1. Cu$_3$MoN$_4$ (space group Pmn2$_1$, No. 31): r2SCAN+rVV10 average volume per atom 11 Å3/atom
2. MgP2O6 (space group C2/m): LDA average volume per atom 11 Å3/atom
3. Pd4AuSn (space group C2/m), -0.75% uniaxial strain along [001]: r2SCAN+SOC average volume per atom 16 Å3/atom
4. InGa3Te3Se (space group P3m1): rVV10 average volume per atom 32 Å3/atom
5. CsKPb$_2$O$_3$ (space group C2, No. 5): MACE-MPA-0 (machine-learned potential) average volume per atom 26 Å3/atom
6. B$_2$NP (space group I-42d, No. 122): r2SCAN-L average volume per atom 9 Å3/atom
7. Cs2Rb2OIBr (space group I4mm, no. 107): GGA-PBEsol average volume per atom 40 Å3/atom
8. silver bismuthate (space group C2/m, No. 12): SevenNet-0 (machine-learned potential) average volume per atom 16 Å3/atom [measured: AgBiO3 (R-3): volume 14.81 Å³/atom (diffraction)]
9. NiC2N2SeS (space group Cm): rVV10 average volume per atom 17 Å3/atom
10. MgZnO$_2$ (space group R3m, No. 160), under uniaxial strain of -3% in the [11-20] direction: PET-OMat-S+D3(BJ) (machine-learned potential) average volume per atom 12 Å3/atom
11. TiIrZn$_2$ (space group F-43m, No. 216): GGA-PBEsol average volume per atom 14 Å3/atom
12. VMnGa (space group I4mm, No. 107), under uniaxial strain of +1.5% in the [001] direction: HSE average volume per atom 13 Å3/atom
13. Ge5Si2C (space group Cmm2), at 8 GPa: HSE average volume per atom 18 Å3/atom
14. TiZr2S2Se4 (space group C2/m): rVV10 average volume per atom 24 Å3/atom
15. YCu2GeP (space group I4mm): GGA-PBEsol average volume per atom 16 Å3/atom
16. LiFeO$_6$Cl (space group P312, No. 149): TM average volume per atom 10 Å3/atom
17. CuIn$_2$AsSe$_2$ (space group I-4m2, No. 119): PET-OMat-S+D3(BJ) (machine-learned potential) average volume per atom 26 Å3/atom
18. Ag2ZnI4 (space group I-4): LDA average volume per atom 33 Å3/atom
19. spinel MgTi$_2$O$_4$, under uniaxial strain of +1% in the [001] direction: GGA-PBEsol average volume per atom 11 Å3/atom
20. HfTiN$_2$S (space group I4mm, No. 107), (001) plane strained biaxially by -0.5%: HSE average volume per atom 18 Å3/atom
21. WTiSi$_2$ (space group Imm2, No. 44): r2SCAN+D3(BJ)-ATM+SOC average volume per atom 14 Å3/atom
22. Ge$_4$AsP$_3$ (space group I4mm, No. 107), at 3 gigapascals: GGA-PBEsol average volume per atom 17 Å3/atom
23. GaAl$_2$N$_3$ (space group P-3m1, No. 164), at 8 gigapascals: GGA-PBEsol average volume per atom 8 Å3/atom
24. InGa$_3$P$_2$As$_2$ (space group P3m1, No. 156), at 2 gigapascals: r2SCAN+D4 average volume per atom 22 Å3/atom
25. YRhTe (space group F-43m): TM average volume per atom 22 Å3/atom
26. tantalum monoxide (space group R-3m, No. 166): TM average volume per atom 11 Å3/atom [measured: TaO (Fm-3m): volume 10.81 Å³/atom (diffraction)]
27. YAlF$_6$ (space group Fm-3m, No. 225), (001) plane strained biaxially by +3%: revTPSS average volume per atom 17 Å3/atom
28. D019 YMg$_3$: GGA-PBEsol average volume per atom 24 Å3/atom
29. NiAs-type niobium monosulfide: SevenNet-0 (machine-learned potential) average volume per atom 16 Å3/atom [measured: volume 15.42 Å³/atom (diffraction)]
30. AgCuIn$_2$Se$_4$ (space group I-4, No. 82), at 4 gigapascals: PBEsol+U average volume per atom 24 Å3/atom
31. YIrAl (space group P-62m, No. 189): TM average volume per atom 19 Å3/atom
32. TaPd$_2$ (space group Immm, No. 71), (100) plane strained biaxially by -0.75%: SevenNet-l3i5 (machine-learned potential) average volume per atom 16 Å3/atom [measured: unstrained TaPd2 (Immm): volume 15.36 Å³/atom (diffraction)]